Computed values

Calculations on Ba<sub>3</sub>CdTa<sub>2</sub>O<sub>9</sub> [P-3m1, trigonal] with DFT (r2SCAN) yield a shear modulus of 74 GPa and a Young's modulus of 190 GPa.
Calculations on Sr<sub>8</sub>Ca<sub>18</sub>HgO<sub>27</sub> [R-3m, rhombohedral] with DFT (r2SCAN) yield a magnetic moment of 0.00 μB per atom.
Calculations on Ca<sub>3</sub>MgSe<sub>4</sub> [P4/mmm, tetragonal] with r²SCAN+rVV10 yield a shear modulus of 38 GPa and a Young's modulus of 94 GPa.
Calculations on Y<sub>8</sub>Al<sub>7</sub>VO<sub>24</sub> [P-1, triclinic] with r²SCAN0 (remark: the magnetic order is undecided) yield a largest atomic moment of 1.51 μB and a magnetisation of 0.06 T.
With DFT (r2SCAN), we obtain for a neutral vacancy on the palladium sublattice (V<sub>Pd</sub>) in Sc<sub>5</sub>Pd<sub>2</sub>Bi [I4/mcm, tetragonal] a change of the net moment by a vacancy of 0.00 μB.
With DFT (r2SCAN), we obtain for Y<sub>6</sub>Cu<sub>2</sub>Ag [Immm, orthorhombic] a bulk modulus of 55 GPa.
Calculations on the (211) ScIr<sub>7</sub> surface [Fm-3m, cubic] with DFT (r2SCAN) yield a surface energy of 2.84 J/m².
With the study of a defect in DD-RSH-CAM (with r²SCAN's lattice and size correction), we obtain for cobalt at an interstitial site (Co<sub>i</sub>) in Mg<sub>3</sub>ZnO<sub>4</sub> [Cm, monoclinic] a defect's donor level by DD-RSH-CAM, below the conduction-band bottom of 0.34 eV, a defect's acceptor level by DD-RSH-CAM, above the valence-band top of 6.40 eV and a defect's deepest level by DD-RSH-CAM, from the nearer band edge of 0.86 eV.
Calculations on La3InO6 [Cmc21] with DFT (r2SCAN) yield a formation energy of -3.21 eV per atom.
With DD-r²SCANH with spin-orbit coupling, we obtain for LaHSiO3 [P-62c] an excess of the least direct gap over the band gap by DD-r2SCANH of 0.07 eV.
Calculations on K8Ag8Bi7GaCl40 [P-1] with HSEsol yield a calculated band gap with spin-orbit coupling of 2.78 eV, a density of 3.54 g/cm³ and an energy above competing phases of 26 meV/atom.
With the study of adsorption in HSE06 (starting from r²SCAN's structures), we obtain for the (110) Ti<sub>5</sub>In<sub>2</sub>Sb surface [I4/mcm, tetragonal] an adsorption energy of H by HSE06 of -0.727 eV.
With r²SCAN+rVV10, we obtain for the (312) surface of (XeF2)(IF5) [I4/m] a surface energy of 0.20 J/m².
Calculations on the (0001) Rb<sub>3</sub>Mo<sub>2</sub>Cl<sub>9</sub> surface [P6<sub>3</sub>/mmc, hexagonal] with r²SCAN+U+rVV10 yield a surface energy of 0.19 J/m².
With r²SCAN+rVV10, we obtain for UHf<sub>4</sub>C<sub>5</sub> [R-3m, rhombohedral] a magnetic moment of 0.00 μB per atom.
Calculations on the (001) ScRuSn surface [I4/mmm, tetragonal] with DFT (r2SCAN) yield a work function of 4.02 eV.
Calculations on the (01-12) Zr<sub>3</sub>N<sub>2</sub> surface [R-3c, rhombohedral] with r²SCAN+rVV10 yield a surface energy of 2.26 J/m².
Calculations on ZnBe<sub>2</sub>Se<sub>3</sub> [Cc, monoclinic] with DD-r²SCANH with spin-orbit coupling yield an excess of the least direct gap over the band gap by DD-r2SCANH of 0.42 eV.
Calculations on Cu4TiSe4 [I-42m] with hybrid DFT (HSE06) yield a calculated least direct gap of 2.47 eV and a calculated band gap with spin-orbit coupling of 2.04 eV. When Cu4TiSe4 (cubic, sulvanite-related 2x2x2 superstructure, F-43c) is measured, the smallest direct gap is 1.31 eV (powder, diffuse reflectance) and the band gap is 1.15 eV (film, spectroscopic ellipsometry).
Calculations on m-GaTe with r²SCAN+rVV10 yield a formation energy of -0.41 eV per atom. Measurements on it find a formation enthalpy of -78 kJ/mol (298 K, calorimetry).
Calculations on Ti18Si36N [Amm2] (no spin) with DFT (r2SCAN) yield a volume of 14.1 Å³ per atom.
With DFT (r2SCAN), we obtain for the (100) anti-Th3P4-type Gd<sub>4</sub>Sb<sub>3</sub> surface an adsorption energy of whole H2 in r2SCAN of -0.20 eV.
With r²SCAN+rVV10, we obtain for Sr3InP3 [Pnma] a calculated band gap of 1.06 eV.
Calculations on the (010) La<sub>2</sub>Ir<sub>5</sub>B<sub>4</sub> surface [Fmmm, orthorhombic] with RPBE yield an adsorption energy of whole N2 in RPBE of -1.19 eV.